Simulation summary

When Cs5Y4O8 (R-3m) is calculated with r²SCAN+rVV10, the mean atomic volume is 28.1 Å³/atom.

We ran r²SCAN on Na13Nb4O17 (P-1) and found that its mean atomic volume is 12.0 Å³/atom.

When monoclinic Sb₂Si₂O₇ (C2/m, no. 12) is calculated with r²SCAN, the mean atomic volume is 13.3 Å³/atom.

When tetragonal BaCaLuSi₂O₂N₂F₅ (I-4, no. 82) is calculated with r²SCAN, the mean atomic volume is 13.1 Å³/atom.

We ran GGA-PBEsol on tetragonal Mg₅Rh₂Pt₄Sn (P4/mmm, no. 123) and found that its mean atomic volume is 15.5 Å³/atom.

We ran r²SCAN on BaIr2Si2 (I4/mmm) and found that its mean atomic volume is 20.5 Å³/atom.

We ran r²SCAN on orthorhombic CrRuB₈ (P2₁2₁2, no. 18) and found that its mean atomic volume is 7.8 Å³/atom.

We ran r²SCAN on tetragonal NaPaPd₆ (P4/mmm, no. 123) and found that its mean atomic volume is 16.6 Å³/atom.

We ran r²SCAN+rVV10 on Sc3TiRh4SbTe3 (P-43m) and found that its mean atomic volume is 20.0 Å³/atom.

We ran r²SCAN on monoclinic Pt₁₉Ag₆Au₅B₄ (Pm, no. 6) and found that its mean atomic volume is 15.1 Å³/atom.

When orthorhombic Sr₄NiOsO₈ (Cmmm, no. 65) is calculated with r²SCAN, the mean atomic volume is 13.6 Å³/atom.

When monoclinic GeAs₂O₇ (P2₁/c, no. 14) is calculated with r²SCAN, the mean atomic volume is 15.1 Å³/atom.

We ran r²SCAN on monoclinic SrAg₃Ru₄O₁₂ (C2/m, no. 12) and found that its mean atomic volume is 13.7 Å³/atom.

When tetragonal CaHfN₂ (I4₁/amd, no. 141) is calculated with r²SCAN, the mean atomic volume is 12.8 Å³/atom.

When tetragonal CdZnF₄ (I4₁/a, no. 88) is calculated with r²SCAN, the mean atomic volume is 12.4 Å³/atom.

We ran r²SCAN+U on rhombohedral K₃Mo₄O₁₂ (R-3, no. 148) and found that its mean atomic volume is 16.4 Å³/atom.

When monoclinic Dy₂MgGeO₆ (P2₁/c, no. 14) is calculated with HSE, the mean atomic volume is 10.9 Å³/atom.

In the lab, VSiO(PO4)2 (P4/ncc) shows a volume of 12.02 Å³/atom (diffraction). We ran r²SCAN+U on VSiO(PO4)2 (P4/ncc) and found that its mean atomic volume is 12.0 Å³/atom.

When orthorhombic Cs₂Cu₃Se₄ (Fmmm, no. 69) is calculated with r²SCAN, the mean atomic volume is 29.2 Å³/atom.

When orthorhombic PbSbTeSeI (Pnma, no. 62) is calculated with r²SCAN+rVV10, the mean atomic volume is 33.8 Å³/atom.

When triclinic Ba₄TiN₄ (P-1, no. 2) is calculated with r²SCANh, the mean atomic volume is 21.1 Å³/atom.

When CdCON2H4Cl2 (P-1) is measured, the volume is 13.31 Å³/atom (diffraction). When triclinic CdCON₂H₄Cl₂ (P-1, no. 2) is calculated with r²SCAN+rVV10, the mean atomic volume is 12.8 Å³/atom.

Experimentally, GeS (Pnma) has a volume of 20.48 Å³/atom (diffraction). We ran r²SCAN+rVV10 on orthorhombic GeS (Cmcm, no. 63) and found that its mean atomic volume is 23.9 Å³/atom.

We ran HSE on monoclinic Co₈OsO₄(SO₄)₇ (Pm, no. 6) and found that its mean atomic volume is 11.6 Å³/atom.